Computed values

Formula  Symmetry  Theory  Remark  Result  experimental value
Zr$_{2}$InZn$_{6}$  No. 191  PET-OMAD-S (machine-learned potential)  -  frequency of the lowest Γ-point optical mode (negative values denote imaginary frequencies) 70.39 1/cm  -
A15 V$_{3}$Ga  -  PET-OMat-S (machine-learned potential)  -  mean atomic volume 14 Å³/atom  -
phi-AgIn2  I4/mcm  HSE12  -  mean atomic volume 23 Å³/atom  volume 22.17 Å³/atom (diffraction)
SrGeSb$_{2}$O$_{8}$  No. 12  r2SCAN  without LO-TO splitting  highest-frequency Γ mode without LO–TO splitting 831 1/cm  -